Simulation summary

Task: estimate the PBEsol result for double perovskite Ba2CaWO6 (space group No. 225) (remark: without LO-TO splitting).
Answer: highest Γ-point phonon frequency 836 cm-1
In experiments on it, the highest zone-centre phonon is 838 cm⁻¹ (powder, Raman).

Q: What does r²SCAN give for Ga4AlPAs4 (space group No. 160) (remark: without LO-TO splitting)?
A: The highest Γ-point phonon frequency is 437 cm-1.

Task: estimate the PBEsol result for intermetallic La2Ni2Al (space group No. 71) (remark: without LO-TO splitting).
Answer: highest Γ-point phonon frequency 276 cm-1

Task: estimate the PET-MAD-S 1.6 (machine-learned potential) result for Ga3B2As4Sb (space group R3m) (remark: without LO-TO splitting).
Answer: highest Γ-point phonon frequency 650 cm-1